[DFT-HSE06] mercuric chromate (HgCrO₄) (Cmcm): theoretical minimum direct band gap = 2.73 eV, theoretical band-gap energy (incl. SOC) = 2.69 eV
[DFT-HSE06] GeBrF (Pnma): theoretical minimum direct band gap = 4.36 eV, theoretical band-gap energy (incl. SOC) = 4.16 eV
[DFT-HSE06] Bi4O7 (P-1): theoretical minimum direct band gap = 2.32 eV [experimental value: band gap 1.89 eV (optical gap quoted from earlier work)]
[DFT-HSE06] CsNa₂F₃ (cesium sodium fluoride) (Immm): theoretical minimum direct band gap = 7.92 eV
[DFT-HSE06] Cs₂Cd₂O₃ (cesium cadmium oxide) (P2₁/c): theoretical minimum direct band gap = 2.12 eV
[DFT-HSE06] PbSnO4 (Cmmm): theoretical minimum direct band gap = 1.41 eV, theoretical band-gap energy (incl. SOC) = 1.38 eV, density ρ = 8.36 g/cc, energy relative to the most stable decomposition products = 17 meV/atom
[PBE0] KOCN (Ima2): theoretical minimum direct band gap = 7.08 eV, density ρ = 2.03 g/cc, energy relative to the most stable decomposition products = 79 meV/atom
[DFT-HSE06] Y₂HgO₄ (yttrium mercury oxide) (C2/m): theoretical minimum direct band gap = 3.96 eV, theoretical band-gap energy (incl. SOC) = 3.85 eV, density ρ = 7.09 g/cc, energy relative to the most stable decomposition products = -5 meV/atom